formula	space group	system	functional	remark	result	expt.
TaZrCN	#156	-	GGA-PBEsol	without LO-TO splitting	ω_max(Γ) 654 cm⁻¹	-
SZO	#74	-	rigid-ion Morse (force field)	-	energy per atom referenced to the Pnma structure 3.94 meV/atom	-
Ga2AlP3	#156	under uniaxial strain of +2% in the [0001] direction	GFN1-xTB (tight binding)	-	volume per atom 22 Å³ per atom	-
calcite-type InBO3	R-3c	-1.5% biaxial strain in the (10-10) plane	r²SCAN	-	volume per atom 10 Å³ per atom	unstrained InBO3 (R-3c): volume 10.36 Å³/atom (296 K, diffraction)